{"formula": "ordered MoS1.5Te0.5", "sg": "P3m1", "case": "+1% uniaxial strain along [11-20]", "xc": "LDA", "energy relative to the unstrained cell [meV/atom]": 1.162, "uniaxial stress, positive in tension [GPa]": 1.960}
{"formula": "ordered Ta1.5Nb1.5VN4", "sg": "P3m1", "case": "-3% uniaxial strain along [11-20]", "xc": "revTPSS", "density of states within about 0.4 eV of the Fermi level [states/eV per atom]": 0.110}
{"formula": "TaS2", "sg": "P63mc", "case": "on the lattice of TaSe2", "xc": "PW91", "remark": "doubtful", "density of states within about 0.4 eV of the Fermi level [states/eV per atom]": 0.652}
{"formula": "LiInTe2", "sg": "R-3m", "xc": "r²SCAN+SOC", "formation energy [eV/atom]": -0.66}
{"formula": "GeSb2Te4", "case": "ultrathin sheet", "xc": "HSE06@PBE", "calculated smallest direct gap [eV]": 0.865}
{"formula": "B20 RuSi", "xc": "SevenNet-0 (machine-learned potential)", "remark": "without LO-TO splitting", "highest zone-center phonon [cm-1]": 304}
{"formula": "SnSe2", "case": "ultrathin sheet, +3% biaxial strain in its plane", "xc": "PBE", "electron affinity [eV]": 5.62}
{"formula": "Ag2Nb4O11", "sg": "C2/m", "xc": "SevenNet-0+D3(BJ) (machine-learned potential)", "volume [Å³/atom]": 14.4, "lab value": "Ag2Nb4O11 (Cc): volume 12.12 Å³/atom (diffraction)"}